{"compound": "ordered Ba0.5Ca0.5SnO3", "space_group": "No. 44", "method": "rigid-ion Morse (force field)", "volume [Å³ per atom]": 13.4}
{"compound": "Pt2Si", "space_group": "No. 139", "system": "+1% (001) biaxial strain", "method": "PET-OMAD-S (machine-learned potential)", "volume [Å³ per atom]": 15.3, "experimental value": "unstrained Pt2Si (I4/mmm): volume 15.49 Å³/atom (diffraction)"}